Computed values

Task: estimate the PBE result for Ni3Co4Pr2B3 (P6/mmm).
Answer: cell parameter a 5.114 Å and c lattice constant 13.01 Å

Task: estimate the PBEsol result for SnGe3 (R3m) (-0.5% biaxial strain in the (0001) plane) (remark: doubtful: the k-mesh, or the interpolation on it, may be too coarse).
Answer: density of states within about 0.2 eV of the Fermi energy 0.067 states/eV per atom

Q: What does PW91 give for MoW2Si6 (C222) (ε_biax = -2.4% in the (010) plane)?
A: The calculated E_g is 0.00 eV.

Q: What does PBEsol give for ZrTi2N3 (C2/m) (+1.2% biaxial strain in the (010) plane)?
A: The density of states within about 0.4 eV of the Fermi energy is 0.399 states/eV per atom, the strain energy per atom is 4.864 meV/atom and the average in-plane stress (tensile positive) is 6.436 GPa.

Q: What does PBEsol give for AsGaN2 (P3m1) (on the lattice of InGaN2)?
A: The density of states within about 0.2 eV of the Fermi energy is 0.157 states/eV per atom and the average Fermi velocity is 5.437 10⁵ m/s.

Task: estimate the PBEsol result for MgLaScO4 (I4mm) (at 4 GPa).
Answer: relative volume change -2.728 %

Task: estimate the r2SCAN result for Mo4SeTe7 (P3m1) (ε_biax = +1.5% in the (0001) plane) (remark: doubtful: the gap is so narrow that the bands may be inverted).
Answer: effective mass of electrons 0.76 mₑ

Task: estimate the LDA (VWN) result for rock-salt CdS (Fm-3m) (input structure: Pmmn, No. 59) (remark: doubtful: it includes the strain energy of another functional's geometry).
Answer: E − E_ZB 70.01 meV/atom

Task: estimate the PBEsol result for β-VLi3O4 (ε_biax = +1.5% in the (001) plane).
Answer: longest V bond length in the first coordination shell 1.724 Å and strain along the (001) plane normal -1.502 %

Task: estimate the PBEsol result for V2NbMoO8 (Cmmm) (-0.8% uniaxial strain along [001]).
Answer: longest V bond length in the first coordination shell 1.951 Å and average transverse strain 0.212 %

Task: estimate the PBE result for ZrHfO4 (P21/m).
Answer: calculated E_g 4.29 eV

Task: estimate the Stillinger-Weber (force field) result for CdZnSeTe (P3m1) (+0.5% biaxial strain in the (0001) plane).
Answer: min. optical phonon freq. at Γ (imag. as negative) 68.97 cm^-1

Task: estimate the PBE result for B2 AlSc (Pm-3m) (remark: without LO-TO splitting).
Answer: highest Γ-point phonon frequency 279 cm^-1

Task: estimate the r2SCAN result for AlScN2 (P3m1) (+1.5% [0001] uniaxial strain).
Answer: average transverse strain -0.473 %

Q: What does PET-OMAD-S (machine-learned potential) give for Si (external pressure of 1.5 GPa)?
A: The bulk modulus B_0 is 94 GPa.
Experimentally, Si (cubic diamond, Fd-3m) at ambient pressure has a bulk modulus of 98 GPa (298 K).

Task: estimate the r2SCAN result for SnTiSr2O6 (P4/mmm).
Answer: calculated minimum direct band gap 3.422 eV

Q: What does PBEsol give for cinnabar-type HgTe (external pressure of 1 GPa)?
A: The volume per atom is 29.0 A^3/atom.
Experimentally, HgTe (F-43m) at ambient pressure has a volume of 33.70 Å³/atom (diffraction).

Q: What does rVV10 give for AsCl3 (P212121)?
A: The calculated E_g is 3.68 eV.

Q: What does PET-MAD-S 1.6 (machine-learned potential) give for TaMo5 (P2/m) (remark: without LO-TO splitting)?
A: The highest Γ-point phonon frequency is 217 cm^-1.

Task: estimate the LDA result for a two-dimensional (2D) nanosheet of FeS (lattice parameters set to FeSe values) (remark: doubtful).
Answer: density of states within about 0.2 eV of the Fermi energy 0.491 states/eV per atom

Task: estimate the SevenNet-l3i5 (machine-learned potential) result for AlTi4N5 (R-3m).
Answer: volume per atom 9.5 A^3/atom

Q: What does PBE give for Nb2Ta2CN3 (Cm)?
A: The formation enthalpy is -0.90 eV per atom.

Q: What does SevenNet-l3i5 (machine-learned potential) give for HfSn4Ge3 (P3m1)?
A: The volume per atom is 29.9 A^3/atom.

Task: estimate the LAK result for PdNi3Si2 (P-3m1).
Answer: density of states within about 0.2 eV of the Fermi energy 0.519 states/eV per atom